ZnCdTe$_{2}$ in P3m1, no. 156, (11$\bar{2}$0)-oriented surface, 11.3 Å thin film | WC | electron affinity χ 3.7 eV
smithsonite (ZnCO3) in R-3c | PBEsol+D3(BJ) | hole effective mass (harmonic mean over directions) 1.642 mₑ
MgZnHf2O6 in R3 | r²SCAN | conduction-band effective mass 0.48 mₑ
SnNbS$_{4}$ in C2/m, no. 12 | PBE+D3(BJ) | calculated VBM–CBM gap 0.0 eV
SnSiO$_{4}$ in P$\bar{4}$2$_{1}$m, no. 113, neutral point defect $\mathrm{Sn_{Si}}$, supercell size: 24 atoms, reference: pure elements | SCAN (remark: doubtful: it includes the strain energy of another functional's geometry) | defect formation energy 3.3 eV
tetratantalum hafnium pentacarbide in R$\bar{3}$m, no. 166 | PBE | mean density of states in a window of roughly ±0.4 eV centred on E$_{F}$ 0.278 states/eV per atom
lithium cobalt phosphate in I$\bar{4}$, no. 82, (100)-oriented surface, 4.8 Å thin film | WC | total magnetic moment per atom 0.4 μB per atom
HgKSb in P6$_{3}$/mmc, no. 194, (11$\bar{2}$0)-oriented surface, 4.8 Å thin film | revPBE+D3(BJ) | electron affinity χ 2.4 eV
anatase-type zirconium dioxide, (001)-oriented surface, 10.8 Å thin film | PW91 | calculated VBM–CBM gap 3.2 eV; vs expt.: bulk ZrO2 (phase not stated): band gap = 5.8 eV
Ru in Fm-3m | r²SCAN | mean density of states in a window of roughly ±0.4 eV centred on E$_{F}$ 1.045 states/eV per atom | G$_{Hill}$ 197.3 GPa | E$_{Hill}$ 494.2 GPa | C$_{11}$ 501.2 GPa | C$_{12}$ 248.8 GPa | C$_{44}$ 266.1 GPa; vs expt.: Ru (P63/mmc): Young's modulus = 414 GPa (annealed); Ru (hcp, P63/mmc): shear modulus = 173 GPa (298 K, annealed)
Cd$_{4}$Se$_{3}$Te in Pmm2, no. 25, point defect $\mathrm{Al_{Cd}}$ (next to 4 Se), x_Al = 6.25% | WC | calculated largest E$_{g}$ near the Fermi energy 0.237 eV | calculated HOMO-LUMO energy gap ΔE$_{HL}$ 0.000 eV
InAlPSb in P3m1, Pb substituting for In, 1 in 9 | PBE | mean density of states in a window of roughly ±0.4 eV centred on E$_{F}$ 0.184 states/eV per atom
SnCrO$_{4}$ in Cmmm, no. 65 | PET-OMat-S (machine-learned potential) (remark: without LO-TO splitting) | highest-frequency Γ mode without LO–TO splitting 717 cm⁻¹
tungsten diselenide, nanosheet | LDA | unit cell dimension a 3.235 Å | unit-cell edge length b 5.832 Å | mean nearest-neighbour (NN) spacing 2.519 Å | thickness d from the bottommost to the topmost atom 3.741 Å | avg. distance from Se to its 3 NNs 2.544 Å
Zr$_{4}$N$_{4}$Cl$_{3}$Br, nanosheet | r²SCAN | unit cell dimension a 7.119 Å | unit-cell edge length b 8.248 Å | thickness d from the bottommost to the topmost atom 5.821 Å
Sn$_{2}$AuLi in P$\bar{3}$m1, no. 164 | LDA (remark: without LO-TO splitting) | highest-frequency Γ mode without LO–TO splitting 411 cm⁻¹
TiGe2O6 in C2 | PBEsol | cell volume per atom 15 Å^3/atom
wurtzite magnesium selenide in P6$_{3}$mc, no. 186, (10$\bar{1}$0)-oriented surface, 18.3 Å thin film | r²SCAN+D3(BJ) | VBM depth below vacuum 6.5 eV
1T-cobalt ditelluride, nanosheet, thickness 1 layer | r²SCAN | work function φ 5.2 eV
GaAlSeS in P3m1, Zn substituting for Ga (next to 1 Ga and 3 S), 1 in 8 | PBE+D3(BJ) | unit cell dimension a 3.687 Å | c-axis length 15.54 Å | ⟨d$_{NN}$⟩ (dopant site, 4-fold coordination) 2.366 Å | volume change per atom -1.340 %
chromium silicon telluride in R$\bar{3}$, no. 148 | rev-vdW-DF2 | maximum atom-resolved spin moment 3.020 Bohr magnetons; vs expt.: ordered moment = 2.8 μB (rhombohedral van der Waals layered, single crystal, for Cr, 2 K, isothermal magnetization)
half-Heusler zirconium nickel tin in F$\bar{4}$3m, no. 216, (110)-oriented surface, 10.7 Å thin film | LAK (remark: doubtful: it includes the strain energy of another functional's geometry) | specific surface energy 1.8 J m-2
SnSi$_{5}$C$_{6}$ in P3m1, no. 156, point defect $\mathrm{Ga_{Si}}$ (site 3 of 5), x_Ga = 5% | PBE (remark: doubtful) | ⟨d$_{NN}$⟩ (dopant site, 4-fold coordination) 2.049 Å
Hg$_{2}$Cd$_{4}$SSe$_{5}$ in Cm, no. 8 | r²SCAN | calculated largest E$_{g}$ near the Fermi energy 0.466 eV | calculated HOMO-LUMO energy gap ΔE$_{HL}$ 0.466 eV
HfZr2TiN4 in P2/m, Mo substituting for Zr (site 2 of 2), 1 in 8 | r²SCAN+rVV10 | mean density of states in a window of roughly ±0.4 eV centred on E$_{F}$ 0.344 states/eV per atom
wurtzite magnesium telluride, (10$\bar{1}$0)-oriented surface, 15.8 Å thin film | PBEsol+D3 | calculated direct gap E$_{g}$,dir 2.389 eV; vs expt.: bulk MgTe (β, wurtzite, P63mc): band gap = 3.49 eV (direct)
Al$_{3}$GaO$_{6}$ in R3, no. 146, point defect $\mathrm{Cd_{Ga}}$, substitution level 1/4 | WC | net μ$_{spin}$ per cell 1 Bohr magnetons | maximum atom-resolved spin moment 0.102 Bohr magnetons
PtNiAl2 in I4/mmm, (100) surface, 10.4 Å film | LDA (remark: doubtful: it includes the strain energy of another functional's geometry) | specific surface energy 1.8 J m-2
InGaPSb in P3m1, (11-20) surface, 6.3 Å film | PET-OMAD-S (machine-learned potential) | specific surface energy 0.4 J m-2
indium(III) telluride in R$\bar{3}$m, no. 166, nanosheet, thickness 1 layer | PBE+D3(BJ) | work function φ 5.3 eV
P2Se3 in P21/c, sheet, 1 layer | PBE+D4 | electron affinity χ 3.6 eV
VGe$_{3}$ in Pm$\bar{3}$n, no. 223, point defect $\mathrm{Si_{Ge}}$, x_Si = 16.7% | PBE | mean density of states in a window of roughly ±0.4 eV centred on E$_{F}$ 0.623 states/eV per atom | spin polarization near E$_{F}$ -16.35 % | net μ$_{spin}$ per cell 3.312 Bohr magnetons | maximum atom-resolved spin moment 1.473 Bohr magnetons